First-principles data

CuV2Se4 (#227)
functional: HSE03
remark: not the ground state
magnetic moment per atom: 0.45 Bohr magnetons per atom

Be12Ti (I4/mmm), +2.25% biaxial strain in the (100) plane, other dimensions held
functional: MACE-MPA-0 (machine-learned potential)
E_strained − E_unstrained: 9.250 meV/atom
average in-plane normal stress (+ tensile, − compressive): 7.463 GPa

Ru2PtNi2Si10 (R3m)
functional: vdW-DF-C09
ΔHf: -0.36 eV/atom

HfZrS2Se2 (P-3m1), +3% uniaxial strain along [1-100]
functional: DFT-LDA
minimum optical phonon frequency ω_min at the Γ point (imaginary modes negative): 28.00 cm⁻¹

FePtPd2Ni4 (#99)
functional: EAM (force field)
B0: 174 GPa

TiVO4 (Pnc2), -2% uniaxial strain along [001]
functional: DFT (PBEsol)
volume: 9.8 Å³/atom

Fe2PtPd (P4/mmm), spins alternating (100) planes
functional: DFT (PBEsol)
volume: 13.3 Å³/atom

cubic perovskite CdTiO3 (Pm-3m)
functional: PET-OMat-S (machine-learned potential)
volume: 11.8 Å³/atom
observed: volume 10.55 Å³/atom (diffraction)

tiemannite (mercuric selenide), on the lattice of CdSe
functional: HSEsol
calculated band gap: 0.00 eV
observed: unstrained HgSe (F-43m): band gap 0.0 eV (zero-gap material)

Ag5FBr4 (I4/mmm), at 6 GPa
functional: DFT (PBEsol)
unit-cell parameter a: 8.801 Å
c: 5.311 Å
calculated density: 7.087 g/cc
mean nearest-neighbour distance: 2.466 Å
min. Br–1NN distance: 2.610 Å
distance from bromine to the furthest atom in its first coordination sphere: 2.743 Å

HfTiV2O8 (#21), on the lattice of HfTiZr2O8
functional: vdW-DF-cx
largest local spin magnetic moment μ_spin: 1.046 μ_B

AlBN2 (#160), -2% biaxial strain in the (0001) plane
functional: r2SCAN meta-GGA
remark: doubtful
hole conductivity effective mass (directional harmonic mean): 0.723 mₑ

NaLiGa2Se4 (C2221), +1.5% uniaxial strain along [010], other dimensions held
functional: DFT (PBE)
average electron effective mass: 0.26 mₑ

osbornite (titanium mononitride)
functional: r2SCAN meta-GGA
near-Fermi-level density of states (DOS, window half-width ≈ 0.2 eV): 0.413 states/eV per atom
average band velocity magnitude at EF: 7.210 10⁵ m/s
Hill shear modulus: 203.5 GPa
E_Hill: 498.0 GPa
c11: 624.7 GPa
c12: 138.0 GPa
observed: shear modulus 176.2 GPa, Young's modulus 440 GPa, C11 625 GPa (cubic), C12 171 GPa (cubic)

Ti3NbSi2C2 (#47), at 16 GPa
functional: SCAN
near-Fermi-level density of states (DOS, window half-width ≈ 0.2 eV): 0.360 states/eV per atom

diamond-cubic germanium
functional: DFT (PBEsol)
volume: 23.4 Å³/atom
observed: volume 22.63 Å³/atom (298 K, diffraction)